First-principles data

With r2SCAN, we obtain for TiTaNbN3 [No. 156] an average volume per atom of 10.3 A^3/atom. Calculations on TiNbAl6 [No. 123] with PET-OMat-S (machine-learned potential) yield an average volume per atom of 15.9 A^3/atom. With PET-MAD-S 1.6 (machine-learned potential), we obtain for WO3 [No. 221] an average volume per atom of 13.7 A^3/atom. When WO3 (P21/c) is measured, the volume is 13.22 Å³/atom (diffraction). Calculations on ordered Ge0.5Si2.5N4 [No. 6] (-3.6% biaxial strain in the (100) plane) with r2SCAN yield an average volume per atom of 10.2 A^3/atom. Calculations on ordered Ge0.75Sn0.25S0.5Te0.5 [No. 123] (at 0.5 GPa) with LDA yield an average volume per atom of 23.5 A^3/atom. With rigid-ion Morse (force field), we obtain for MgSnO3 [No. 12] an average volume per atom of 12.3 A^3/atom. Calculations on ordered Sn0.4Si0.1Ge0.5 [No. 44] (+1.5% biaxial strain in the (001) plane) with r2SCAN yield an average volume per atom of 27.7 A^3/atom. Calculations on PbSbO3 [Pm-3m] with PBE yield an average volume per atom of 15.1 A^3/atom. Calculations on La3Si2N3O4 [I-4m2] with r2SCAN yield an average volume per atom of 11.9 A^3/atom. Calculations on ordered Mg0.25Cd0.5Hg0.25S [No. 38] with PET-MAD-S 1.6 (machine-learned potential) yield an average volume per atom of 24.9 A^3/atom. Calculations on CoAg [No. 187] with PBE yield an average volume per atom of 14.6 A^3/atom. Calculations on Na2SnWO6 [No. 148] with r2SCAN yield an average volume per atom of 11.7 A^3/atom. With PBEsol, we obtain for Na4Au2CS [Amm2] an average volume per atom of 19.3 A^3/atom. Calculations on CaV2F10 [No. 5] with PBE+U yield an average volume per atom of 16.1 A^3/atom. With MACE-MPA-0 (machine-learned potential), we obtain for NbVC [No. 156] an average volume per atom of 12.6 A^3/atom. With PBE, we obtain for Zr3Mo3C4Si2 [No. 164] an average volume per atom of 13.4 A^3/atom.